First-principles data

At the HISS level, α-tungsten monoboride in I41/amd shows a volume of 10.2 Å³/atom. Experimentally, it has a volume of 10.27 Å³/atom (diffraction). At the r²SCAN level, BaBr6LaNa in P3 shows a volume of 30.8 Å³/atom. At the vdW-DF-C09 level, tetragonal barium titanium oxide shows a volume of 12.7 Å³/atom. In the lab, it shows a volume of 12.86 Å³/atom (diffraction). According to MACE-MPA-0 (machine-learned potential), Co3MoRuTi in R3m has a volume of 12.9 Å³/atom. At the r²SCAN-L level, Cu4NbRh in F-43m shows a volume of 12.9 Å³/atom. At the MACE-MPA-0 (machine-learned potential) level, trirutile zinc tantalate (+1.5% biaxial strain in the (100) plane) shows a volume of 12.0 Å³/atom. As measured, unstrained ZnTa2O6 (Pbcn) has a volume of 11.32 Å³/atom (diffraction). According to HSE06, N3ScTi2 in P-3m1 has a volume of 9.9 Å³/atom. At the PBEsol level, CrPd2Zn6 in C2/m shows a volume of 13.9 Å³/atom. According to vdW-DF3-opt1, Bi2Se in P-3m1 has a volume of 31.0 Å³/atom. At the Stillinger-Weber (force field) level, Hg2S2SeZn in Cmc21 shows a volume of 24.3 Å³/atom. At the rVV10 level, C16H16N2S4 in P-1 shows a volume of 10.6 Å³/atom. According to r²SCAN, AsBa2Na3Sb2Sr in Amm2 has a volume of 32.8 Å³/atom. At the MACE-MPA-0 (machine-learned potential) level, Co3CuAl6 in P3m1 shows a volume of 13.9 Å³/atom. At the HSE06 level, NaCl-type mercury(II) telluride (at 4 GPa) shows a volume of 26.3 Å³/atom. In experiments on HgTe (F-43m) at ambient pressure, the volume is 33.85 Å³/atom (diffraction). At the SG4 level, PdY3 in Cmcm (at 6 GPa) shows a volume of 24.1 Å³/atom. At the r²SCAN level, Ba2OTe in P4/nmm (-3% biaxial strain in the (001) plane) shows a volume of 30.8 Å³/atom. In the lab, unstrained Ba2OTe (P4/nmm) shows a volume of 31.49 Å³/atom (200 K, diffraction).